compound	symmetry	case	method	remark	result	measured
YbMn2Ge2	I4/mmm	-	AM05	4f moments left out	density of states within about 0.4 eV of the Fermi level 0.629 states/eV per atom; spin polarisation near the Fermi level -19.67 %; largest spin moment on one atom 2.078 μB	ordered moment = 3.03 μB (for Mn, at 10 K, by neutron diffraction, on a powder)
Si2CGe	#26	Al(Si) (site 1 of 4), 1 in 16	DFT-HSE06	-	density of states within about 0.4 eV of the Fermi level 0.076 states/eV per atom	-
Ta3Nb3W2C4	#156	Zr(Ta) (site 2 of 3), 1 in 12	DFT-HSE06	-	density of states within about 0.4 eV of the Fermi level 0.280 states/eV per atom	-
ZrNb2N3	#155	-	HISS	-	density of states within about 0.4 eV of the Fermi level 0.252 states/eV per atom	-
MgScPd6	#123	Mg(Sc)×, 32-atom cell	AM05	-	density of states within about 0.4 eV of the Fermi level 0.848 states/eV per atom	-
Ta2Nb5Pd	#139	-	DFT-r2SCAN	-	density of states within about 0.4 eV of the Fermi level 0.965 states/eV per atom	-
Cu2ZnGeSTe3	#8	-	DFT-HSE06	-	density of states within about 0.4 eV of the Fermi level 0.014 states/eV per atom	-
ScAsTe	P4/nmm	Ge substituting for As, 1 in 8	BEEF-vdW	-	density of states within about 0.4 eV of the Fermi level 0.330 states/eV per atom	-
Ni6Zn2N	#123	-	DFT-HSE06	-	density of states within about 0.4 eV of the Fermi level 0.399 states/eV per atom	-
Mn4Co5Ni	#123	-	HSE12	-	density of states within about 0.4 eV of the Fermi level 0.420 states/eV per atom; spin polarisation near the Fermi level -45.96 %; largest spin moment on one atom 4.110 μB	-
Sn2TiS4Se2	C2/m	-	DFT (LDA)	-	density of states within about 0.4 eV of the Fermi level 0.214 states/eV per atom	-
ZnRu15Si16	#225	-	DFT-PBEsol	-	density of states within about 0.4 eV of the Fermi level 0.226 states/eV per atom	-
TiTaCo3Cu	#160	Sc(Ti), 1 in 4	BEEF-vdW	-	density of states within about 0.4 eV of the Fermi level 1.337 states/eV per atom	-
MnRh2Ga	#225	-	r2SCAN+rVV10	-	density of states within about 0.4 eV of the Fermi level 0.585 states/eV per atom; spin polarisation near the Fermi level 61.75 %; largest spin moment on one atom 3.820 μB	-
La2Rh4NiAs3	#21	Ru(Rh) (site 2 of 3), 1 in 12	BEEF-vdW	-	density of states within about 0.4 eV of the Fermi level 0.771 states/eV per atom; spin polarisation near the Fermi level -7.60 %; net spin moment of the cell 1.402 μB; largest spin moment on one atom 0.332 μB	-
Ga3BN2As2	#8	As(i)×, 32-atom cell	DFT-HSE06	-	density of states within about 0.4 eV of the Fermi level 0.093 states/eV per atom	-